{"compound": "CuGa3P2Se2", "space_group": "P-4m2", "method": "r²SCAN", "shear modulus [GPa]": 43, "Young's modulus [GPa]": 110}
{"compound": "hafnium silicide (Hf2Si)", "space_group": "I4/mcm", "method": "r²SCAN", "shear modulus [GPa]": 109, "Young's modulus [GPa]": 263}
{"compound": "Ca3SbI3", "space_group": "I4_132", "method": "r2SCAN+rVV10", "shear modulus [GPa]": 15, "Young's modulus [GPa]": 38}
{"compound": "scandium rhenium oxide (Sc3ReO)", "space_group": "C2/m", "method": "r²SCAN", "shear modulus [GPa]": 75, "Young's modulus [GPa]": 188}
{"compound": "intermetallic FeCo3Al2", "space_group": "P-3m1", "method": "r²SCAN", "shear modulus [GPa]": 117, "Young's modulus [GPa]": 292}
{"compound": "LiGeSe2", "space_group": "P-1", "method": "r²SCAN", "shear modulus [GPa]": 12, "Young's modulus [GPa]": 31}
{"compound": "calcium lanthanum iodide (CaLaI5)", "space_group": "Cmcm", "method": "r2SCAN+rVV10", "shear modulus [GPa]": 9, "Young's modulus [GPa]": 22}
{"compound": "Ti2GeC MAX phase", "method": "r²SCAN", "shear modulus [GPa]": 115, "Young's modulus [GPa]": 281}
{"compound": "monazite-type CaSO4", "space_group": "P2_1/c", "method": "r2SCAN+rVV10", "shear modulus [GPa]": 41, "Young's modulus [GPa]": 106, "experiment": "CaSO4 (anhydrite, Cmcm): shear modulus = 29.1 GPa (isotropic polycrystal average), Young's modulus = 87 GPa"}
{"compound": "lanthanum ruthenium silicide (LaRuSi)", "space_group": "P4/nmm", "method": "r²SCAN", "shear modulus [GPa]": 41, "Young's modulus [GPa]": 103}
{"compound": "intermetallic Ag4Cd3Sn", "space_group": "Pmma", "method": "r²SCAN", "shear modulus [GPa]": 22, "Young's modulus [GPa]": 59}
{"compound": "intermetallic MgTa2Ni9", "space_group": "P4/mmm", "method": "r²SCAN", "shear modulus [GPa]": 105, "Young's modulus [GPa]": 268}
{"compound": "intermetallic LiMg2Ga", "space_group": "Fm-3m", "method": "r²SCAN", "shear modulus [GPa]": 31, "Young's modulus [GPa]": 75}
{"compound": "praseodymium ruthenium silicide (PrRu2Si2)", "space_group": "I4/mmm", "method": "r²SCAN", "shear modulus [GPa]": 86, "Young's modulus [GPa]": 214}
{"compound": "potassium niobium fluoride (KNbF6)", "space_group": "P4_2/mcm", "method": "r²SCAN", "shear modulus [GPa]": 4, "Young's modulus [GPa]": 11}
{"compound": "ScAlO3 perovskite", "space_group": "Pnma", "method": "r²SCAN", "shear modulus [GPa]": 132, "Young's modulus [GPa]": 331, "experiment": "shear modulus = 140 GPa (perovskite, isotropic aggregate)"}
{"compound": "Sr3TeO6", "space_group": "P2_1/c", "method": "r²SCAN", "shear modulus [GPa]": 54, "Young's modulus [GPa]": 140}
{"compound": "intermetallic Tm6Fe2Cd", "space_group": "Immm", "method": "r²SCAN", "shear modulus [GPa]": 27, "Young's modulus [GPa]": 70}
{"compound": "cobalt tin sulfide (Co2Sn3S3)", "space_group": "R-3", "method": "r²SCAN", "shear modulus [GPa]": 68, "Young's modulus [GPa]": 167}
{"compound": "In2Si2O7", "space_group": "C2/m", "method": "r²SCAN", "shear modulus [GPa]": 69, "Young's modulus [GPa]": 182}
{"compound": "intermetallic Er6Pd2Al", "space_group": "Immm", "method": "r²SCAN", "shear modulus [GPa]": 30, "Young's modulus [GPa]": 77}
{"compound": "MnFe4Ga", "space_group": "P-1", "method": "r²SCAN", "shear modulus [GPa]": 67, "Young's modulus [GPa]": 172}
{"compound": "magnesium iridium gallium boride (Mg2Ir5GaB2)", "space_group": "P4/mbm", "method": "r²SCAN", "shear modulus [GPa]": 120, "Young's modulus [GPa]": 308}
{"compound": "intermetallic ScNiSn", "space_group": "Pnma", "method": "r²SCAN", "shear modulus [GPa]": 43, "Young's modulus [GPa]": 115}
{"compound": "AlB2-type MnB2", "space_group": "P6/mmm", "method": "r²SCAN", "shear modulus [GPa]": 165, "Young's modulus [GPa]": 387}
{"compound": "C54 TiSi2", "method": "r²SCAN", "shear modulus [GPa]": 122, "Young's modulus [GPa]": 288, "experiment": "shear modulus = 115 GPa, Young's modulus = 264 GPa (293 K)"}
{"compound": "La4PS3", "space_group": "I4/mmm", "method": "r²SCAN", "shear modulus [GPa]": 46, "Young's modulus [GPa]": 116}
{"compound": "zinc-blende Ge0.5Si0.5", "space_group": "F-43m", "method": "r2SCAN+rVV10", "shear modulus [GPa]": 64, "Young's modulus [GPa]": 154}
{"compound": "Ti3NbC4", "space_group": "Pm-3m", "method": "r²SCAN", "shear modulus [GPa]": 209, "Young's modulus [GPa]": 501, "experiment": "Ti0.75Nb0.25C (alloy, Fm-3m): Young's modulus = 497 GPa (nanoindentation)"}
{"compound": "barium magnesium antimonide (BaMg5Sb4)", "space_group": "P-3m1", "method": "r²SCAN", "shear modulus [GPa]": 19, "Young's modulus [GPa]": 49}
{"compound": "cubic double perovskite Ba2ScTaO6", "method": "r²SCAN", "shear modulus [GPa]": 103, "Young's modulus [GPa]": 255}
{"compound": "iron germanide (Fe13Ge3)", "space_group": "Pm-3m", "method": "r²SCAN", "shear modulus [GPa]": 33, "Young's modulus [GPa]": 91}